Computed values

Compound & Space group & Case & Theory & Remark & Static dielectric constant & measured \\
\hline
ordered Mg$_{0.75}$Cd$_{0.25}$S & No. 166 & at the lattice parameters of Mg$_3$ZnS$_4$ & DFT (PBEsol) & - & 15 & - \\
AlCaGaS$_4$ & No. 63 & - & DFT (PBEsol) & - & 10 & - \\
ILaNa$_2$O$_6$ & No. 148 & -1% equibiaxial strain in (11-20) & DFT (PBEsol) & - & 16 & - \\
Cu$_2$S$_3$Si & No. 36 & +2.25% equibiaxial strain in (010) & DFT (r2SCAN) & - & 10 & - \\
NiAs-type magnesium telluride & - & - & DFT (PBEsol) & - & 19 & MgTe (β, wurtzite, P63mc): static permittivity 6.1 \\
Ge$_2$S$_6$Sn & No. 43 & - & DFT (PBEsol) & - & 8 & - \\
Al$_2$AsCuS$_2$ & No. 119 & - & N12 & doubtful & 9 & - \\
FLa$_2$O$_4$Tl & No. 12 & - & DFT (PBEsol) & - & 24 & - \\
Cd$_4$MgSeTe$_4$ & No. 44 & - & DFT (PBEsol) & doubtful & 11 & - \\
Cs3TeO4H & P-43m & - & DFT (PBEsol) & doubtful & 7 & - \\
KAg3ZrSe4 & P-43m & - & DFT (r2SCAN) & - & 6 & - \\
indium orthoniobate & No. 30 & under biaxial strain of +2.4% in the (001) plane, other dimensions fixed & DFT (PBEsol) & - & 23 & - \\
Cl$_6$Na$_2$PbSn & No. 146 & uniaxial [0001] strain of -1% & DFT (r2SCAN) & - & 17 & - \\
BaO$_3$Sr$_2$ & No. 63 & - & r2SCAN+D3(BJ) & - & 16 & - \\
AuBrRb$_2$ & No. 160 & - & DFT (PBEsol) & - & 6 & - \\
Cu$_2$LaLuO$_2$Se$_2$ & No. 99 & ε = -2.4% along [100], all other strain components zero & r2SCAN+D4 & - & 18 & - \\
AgCl$_6$Na$_2$Sc & No. 148 & - & DFT (PBEsol) & - & 9 & - \\
F$_6$NaRbZr & No. 149 & - & DFT (PBEsol) & - & 5 & - \\
Ca2AlTaO6 & R-3 & - & DFT (PBEsol) & - & 46 & Ca(Al0.5Ta0.5)O3 (alloy, perovskite, P21/c): static permittivity 20 (ceramic, microwave frequency) \\
LuF3 & Pm-3m & started as R-3c & DFT (r2SCAN) & - & 6 & LuF3 (Pnma): static permittivity 9.093 (along a, 295 K, polarized infrared reflectance) \\
BiRbSeTe & No. 160 & - & DFT (r2SCAN) & - & 37 & - \\
AlO$_6$Sb$_2$Sc & No. 160 & - & DFT (r2SCAN) & - & 13 & - \\
AlF$_4$GaIn$_2$O$_4$ & No. 8 & - & DFT (r2SCAN) & - & 10 & - \\
LiNb3O8 & C2/c & - & DFT (PBEsol) & - & 32 & LiNb3O8 (P21/c): static permittivity 34 (ceramic, at microwave frequency) \\